crystal  symmetry  system  theory  remark  result  experimental value
Mo₂TiVSe₈  Pmm2, #25  -  HSE06+D3(BJ)  -  E_f -0.81 eV per atom  -
Cd₄Cu₂S₅O  C2/m, #12  at 2.5 GPa  HSE06  -  theoretical electronic band gap 0.00 eV  -
NbRu₂Al₆  Fmmm, #69  -  r2SCAN  -  net magnetic moment μ 0.28 μB per atom  -
Hf₃Au₃Zn₃Al₂Ga  P1̄, #2  -  PBEsol  -  atomic volume 16.6 Å³/atom  -
Ca₃Al₃Sn₂VO₁₄  P321, #150  -  r2SCAN  -  absorption edge at α = 10 μm⁻¹ 2.579 eV; reflectivity at 589 nm 16.18 %; index of refraction n for 589 nm light 2.336; index of refraction n for 193 nm light 1.697; extinction coefficient at 193 nm 0.641  -
Ni₃Cu₅  P4mm, #99  -1% uniaxial strain along [110]  v2-sregTM  -  density of states within about 0.2 eV of the Fermi energy 0.860 states/eV per atom  -
BaLi₄Sb₂  R3̄m, #166  -  PBEsol+D3(BJ)  -  atomic volume 22.7 Å³/atom  -
PuS  Pm-3m  -  SevenNet-l3i5 (machine-learned potential)  -  polycrystalline longitudinal sound velocity 2.747 km s⁻¹; transverse sound velocity v_t of the polycrystalline aggregate 1.536 km s⁻¹; Debye temperature derived from elastic moduli 182.4 K  -
Cs₂RbRhO₆  Fm3̄m, #225  +1% biaxial strain in the (001) plane  PBEsol  -  atomic volume 18.9 Å³/atom  -
TiSn₄S₁₀  P3̄m1, #164  -  PBEsol+DMFT  -  maximum PM-phase persistent d-shell moment 0.000 μB; largest unscreened (instantaneous) d-shell local moment 1.412 μB  -
barium titanate (BaTiO₃)  Amm2, #38  -  TASK  -  theoretical direct gap E_g,dir 3.695 eV  BaTiO3 (tetragonal, P4mm): smallest direct gap = 3.13 eV (single crystal, 298 K, from k^2 extrapolation, optical absorption edge)
InSbF₆  C2/m, #12  +3% uniaxial strain along [100]  r2SCAN  -  atomic volume 18.0 Å³/atom  -
C₇H₅Bi  Pc, #7  -  r²SCAN+rVV10  -  average electron effective mass 0.84 m₀  -
tantalum (Ta)  Im3̄m, #229  -  vdW-DF2  -  density of states within about 0.2 eV of the Fermi energy 1.476 states/eV per atom; avg. Fermi velocity v_F 5.535 10⁵ m/s  -
IrPd₂AgO₆  R3, #146  -  r2SCAN  -  E_f -0.46 eV per atom  -
NaHg₂GaS₄  I4̄2m, #121  -  DD-r²SCANH  -  theoretical direct gap E_g,dir 1.897 eV  -
silver indium telluride (AgInTe₂)  Pna2₁, #33  -  r2SCAN  -  atomic volume 34.1 Å³/atom  AgInTe2 (I-42d): volume = 33.02 Å³/atom (diffraction)
LiRa₂ReO₆  Fm3̄m, #225  -  PBEsol  -  theoretical electronic band gap 1.90 eV  -
Cu₂CrGeSe₄  I4̄2m, #121  -  LDA  -  theoretical electronic band gap 0.00 eV  -
SnPbGe₄Si₁₀  Amm2, #38  +0.75% biaxial strain in the (010) plane  r2SCAN  -  atomic volume 22.8 Å³/atom  -
CaWSe₄  I4₁/a, #88  -  GW (G0W0@r²SCAN)  -  theoretical direct gap E_g,dir 1.468 eV; optical transition energy (median) 4.324 eV  -
Ti₃Si₂GeN₈  Cm, #8  at 10 GPa  DD-r²SCANH  -  theoretical electronic band gap 2.15 eV  -
tetrataenite (NiFe)  -  -  r²SCAN+SOC  -  density of states within about 0.2 eV of the Fermi energy 0.565 states/eV per atom; maximum atom-resolved spin moment 2.846 μB; largest absolute orbital contribution to an atom's magnetic moment 0.041 μB  Fe0.5Ni0.5 (alloy, Fm-3m): ordered moment = 2.54 μB (single crystal, for Fe, 300 K, disordered, neutron scattering)
SnWO₅  C2, #5  +3% uniaxial strain along [010]  r2SCAN  -  hole eff. mass (directional harmonic avg.) 3.157 m₀; E(ε) − E(0) 4.614 meV atom⁻¹; σ (uniaxial, tension positive) 4.412 GPa  -
La2SnBr2  R-3m  -2% biaxial strain in the (0001) plane  PET-OMat-S+D3(BJ) (machine-learned potential)  -  E(ε) − E(0) 3.973 meV atom⁻¹; ⟨σ_∥⟩ (tension positive) -0.906 GPa  -
MgZrIrCo  P4/nmm, #129  -  r2SCAN  -  density of states within about 0.4 eV of the Fermi energy 0.435 states/eV per atom; spin polarization ratio near the Fermi energy -23.22 %; maximum atom-resolved spin moment 1.328 μB  -
W3MoS7Te  P3m1  -  HSE06+D3(BJ)  doubtful: it includes the strain energy of another functional's geometry  E_f -0.85 eV per atom  -
8H-silicon carbide  P6₃mc, #186  +3.6% shear strain between [11-20] and [1-100]  PET-OMAD-S+D3(BJ) (machine-learned potential)  -  E(ε) − E(0) 7.270 meV atom⁻¹; τ 6.381 GPa  -
corundum-type indium oxide  R3̄c, #167  -4.5% uniaxial strain along [1-100]  PBEsol  -  atomic volume 12.6 Å³/atom  unstrained In2O3 (R-3c): volume = 12.61 Å³/atom (diffraction)
CaWS₄  I4₁/a, #88  -  PET-MAD-S 1.6 (machine-learned potential)  -  G_Hill 16.92 GPa; modulus of elasticity (Hill average) 44.96 GPa; single-crystal elastic constant C11 74.25 GPa; single-crystal elastic constant C12 32.74 GPa; single-crystal elastic constant C13 32.02 GPa; single-crystal elastic constant C33 55.91 GPa  -
C₄H₃Cl₂NS  P2₁/c, #14  at 3 GPa  rVV10  -  atomic volume 12.2 Å³/atom  C4H3Cl2NS (P21/c) at ambient pressure: volume = 15.05 Å³/atom (293 K, diffraction)
Hf2PdP  Cmcm  -  HSE06  -  atomic volume 18.6 Å³/atom  -